DFT results

| Compound | Space group | System | Theory | Remark | Result | experiment |
|---|---|---|---|---|---|---|
| La2Ni4AuSb3 | P-4m2 | neutral Ni vacancy (site 1 of 3), 30-atom cell, from the pure elements | vdW-DF2 | doubtful: it includes the strain energy of another functional's geometry | formation enthalpy -0.19 eV | - |
| FeCo2Ni2 | I4mm, #107 | (110) surface plane, 3.5-Å-thick slab | HSE06 | - | magnetic moment per atom 1.80 μB/atom | - |
| Ba2MgAl3Ge4 | P-4m2 | neutral Al vacancy (4-fold site), 30-atom cell | GGA-PBEsol | - | DOS within ~0.4 eV of E_F 0.211 states/eV per atom | - |
| AgNCO | Cmcm | - | HSE06+D3 | - | length of lattice vector a 4.018 Å; unit cell dimension b 10.82 Å; unit-cell edge length c 5.857 Å | a = 3.88, b = 10.752, c = 5.804 Å (crystal structure redetermination, on the paper's own axes) |
| BaGeAs | - | (11-20) slab, thickness ≈ 9 Å, P substituted for the outermost As | r²SCAN | - | DOS within ~0.2 eV of E_F 0.332 states/eV per atom | - |
| Sc2Ni3Ge | P63/mmc, #194 | - | r²SCAN | - | DOS within ~0.4 eV of E_F 0.571 states/eV per atom | - |
| Ta4In | C2/m, #12 | - | HSE06 | - | calculated bandgap energy 0.00 eV | - |
| V2NbTa2C5 | R-3m, #166 | neutral vanadium on the Ta site, 40 atoms per supercell | HISS | doubtful: the cells may differ in a second way, such as a distortion that only some of them made, so their differences needn't come from the stated change | DOS within ~0.4 eV of E_F 0.291 states/eV per atom | - |
| Al2BP3 | Imm2, #44 | (100) surface plane, 5.4-Å-thick slab | mTASK | - | electron affinity (EA) 4.66 eV | - |
| Ag2Pd3 | Fmmm, #69 | - | r²SCAN | - | volume per atom 15.8 Å³/atom | - |
| Sc6MnAs2 | P-62m, #189 | (10-10) surface plane, 12.5-Å-thick slab | HSE06 | - | DOS within ~0.2 eV of E_F 0.541 states/eV per atom | - |
| Sc6Ru5Sn | C2/m, #12 | Lu atom occupying a Sc lattice site (9-fold site), substituted fraction x = 1/12 | r²SCAN | - | energy of substitution 0.39 eV | - |
| ordered Cd0.2Hg0.8Te | I-4, #82 | - | GGA-PBEsol | - | ΔH_f -0.19 eV atom⁻¹ | - |
| Ir2Si | Fm-3m, #225 | (110) surface plane, 11.9-Å-thick slab | r²SCAN | - | work function φ 5.09 eV | - |
| CaPdIn5 | P4/mmm, #123 | neutral In on the Ca site, 28-atom cell, chemical potentials of the pure elements | PET-OMat-S (machine-learned potential) | - | formation enthalpy 2.11 eV | - |
| Sn3Br2I4 | P-3m1, #164 | Se atom occupying a Br lattice site, x_Se = 25% | r²SCAN | doubtful: the moment doesn't fit the electron count, so bands are partly filled on this k-mesh | M_tot per cell 0.518 μ_B; largest atomic spin magnetic moment 0.220 μ_B | - |